Computed values

- ordered PbCdS1.5Te0.5 (P4mm): DFT (PBEsol) (remark: doubtful: the gap is so narrow that the bands may be crossed or inverted) computed E_gap 0.04 eV
- Na6Si2O7 (C2/m): DFT (r2SCAN) computed E_gap 3.08 eV
- Al4NP2As (P3m1), at the lattice parameters of Ga4NP2As: hybrid DFT (HSE06) computed E_gap 0.47 eV
- ZrNbPd12Sb2 (I4/mmm), +1.6% strain applied along the [100] axis: N12 computed E_gap 0.00 eV
- AgH2OCl (Pmma), biaxially strained by +2% in the (001) plane, cell otherwise fixed: hybrid DFT (HSE06) computed E_gap 2.91 eV
- Sr2UCu2S5 (C2/m), +2% strain applied along the [001] axis: hybrid DFT (HSE06) computed E_gap 1.50 eV
- C4H9P7 (P2_1/m): HSE06+D3(BJ) computed E_gap 2.12 eV
- NiAs-type VS (P63/mmc): vdW-DF2 computed E_gap 0.00 eV
- Ba2Ta3O8 (C2/m): DFT (r2SCAN) computed E_gap 0.00 eV
- ordered W0.5Mo0.5S1.5Te0.5, 2D slab, biaxial in-plane strain ε = +0.8%: WC computed E_gap 1.16 eV
- wurtzite-stannite Ag2HgSnSe4, -2% strain applied along the [001] axis: DFT (r2SCAN) computed E_gap 0.00 eV
- GeSe (P6_3/mmc), biaxial ε∥ = -2.4%, (10-10) plane: optB88-vdW computed E_gap 0.00 eV; vs lab value: unstrained GeSe (Pnma): band gap = 1.13 eV (single crystal, room-temperature absorption)